| crystal | space group | system | experiment | method | remark | result |
|---|---|---|---|---|---|---|
| TiWS2Te2 | P3m1, #156 | - | - | r2SCAN | doubtful: it includes the strain energy of another functional's geometry | ΔHf -0.7 eV per atom |
| SO3 | P21/c, #14 | under biaxial strain of +1% in the (010) plane | unstrained SO3 (P21/c): volume = 13.78 Å³/atom (diffraction) | rVV10 | - | volume per atom 13 Å³/atom |
| Mg4SbPN6 | Cm, #8 | - | - | r2SCAN | - | electron effective mass m* 0.33 mₑ |
| Tl2Ga2S3Se | R3m, #160 | - | - | rVV10 | - | volume per atom 26 Å³/atom |
| Heusler MnCo2Sb | Fm-3m | - | - | TM | - | volume per atom 13 Å³/atom |
| Ge3SSeTe4 | P3m1, #156 | at the lattice parameters of Hf3SSeTe4 | - | r2SCAN+rVV10 | doubtful: this method may have relaxed the cell to another structure than the given one | lowest zone-centre optic mode frequency (negative when imaginary) -51.52 1/cm |
| ordered Rb0.8Li0.2H | R-3m, #166 | - | - | PBEsol | without LO-TO splitting | maximum zone-center phonon frequency (no LO-TO splitting) 799 1/cm |
| B11 TiAu | P4/nmm | - | a = 3.33 Å (TiCu type (B11), room-temperature phase) | r2SCAN | - | lattice constant a 3.325 Å; lattice constant c 6.087 Å; volumetric mass density 12.08 g/cm³; average nearest-neighbor distance 2.719 Å; shortest Ti–neighbor distance in the first coordination shell 2.719 Å; longest Ti–neighbour distance in the first coordination sphere 3.325 Å |
| CaMgBiCl | R-3m | - | - | rVV10 | - | lowest zone-centre optic mode frequency (negative when imaginary) 45.27 1/cm |
| NaZnCl3 | Cmc21 | - | - | rVV10 | - | B0 19 GPa |
| intermetallic YPd2Cd | P63/mmc, #194 | under an applied pressure of 9 GPa | - | PBEsol | - | volume per atom 18 Å³/atom |
| TiMoCAs | P63mc, #186 | - | - | HSE12+SOC | - | N(E) within ~0.2 eV of EF 0.345 states/eV per atom |